Calculated properties

Ti3MoCo2Cu2 (P4mm) by GGA-PBEsol (remark: without LO-TO splitting) -> highest zone-center phonon 306 cm-1
CO2 (Pbcn), at 8 GPa by optB86b-vdW (remark: without LO-TO splitting) -> highest zone-center phonon 2396 cm-1 [observed: CO2 (alpha-CO2 (cubic), Pa-3): highest zone-centre phonon 2344 cm⁻¹ (film, 65 K, infrared transmission spectroscopy)]
HfMo2N2 (Immm) by PET-OMAD-S (machine-learned potential) (remark: without LO-TO splitting) -> highest zone-center phonon 584 cm-1
CoAl₄Ni₂Cu (P4mm) by r²SCAN (remark: without LO-TO splitting) -> highest zone-center phonon 398 cm-1
L12 TiAl3 (Pm-3m), -3% uniaxial strain along [110], other dimensions held by EAM (force field) (remark: without LO-TO splitting) -> highest zone-center phonon 437 cm-1
VGeO₄ (I4̄) by GGA-PBEsol (remark: without LO-TO splitting) -> highest zone-center phonon 832 cm-1
Mn₂SnAl (P4/mmm) by MACE-MPA-0 (machine-learned potential) (remark: without LO-TO splitting) -> highest zone-center phonon 250 cm-1
Ca₂MnS₃ (P3̄m1) by GGA-PBEsol (remark: not the ground state; without LO-TO splitting) -> highest zone-center phonon 322 cm-1
CuInSi₂O₆ (R3) by MACE-MPA-0 (machine-learned potential) (remark: without LO-TO splitting) -> highest zone-center phonon 725 cm-1
bismuth orthoniobate (Cmc2₁) by GGA-PBEsol (remark: without LO-TO splitting) -> highest zone-center phonon 858 cm-1 [observed: BiNbO4 (Pnna): highest zone-centre phonon 894 cm⁻¹ (powder, Raman scattering at room temperature)]
La₁₂CoAuIn₄ (P6̄2m) by GGA-PBEsol (remark: without LO-TO splitting) -> highest zone-center phonon 136 cm-1
LaNi₄Ga₂Al (R3̄m) by GGA-PBEsol (remark: without LO-TO splitting) -> highest zone-center phonon 382 cm-1
EuRu₂SiP (I4mm) by PET-OMat-S (machine-learned potential) (remark: without LO-TO splitting) -> highest zone-center phonon 378 cm-1
Ir₆GaAl₅ (Cmmm) by GGA-PBEsol (remark: without LO-TO splitting) -> highest zone-center phonon 419 cm-1
Fe₅WSi₄ (P4/mmm) by HSE06 (remark: without LO-TO splitting) -> highest zone-center phonon 525 cm-1
IrCuN4 (Cmmm) by GGA-PBEsol (remark: without LO-TO splitting) -> highest zone-center phonon 784 cm-1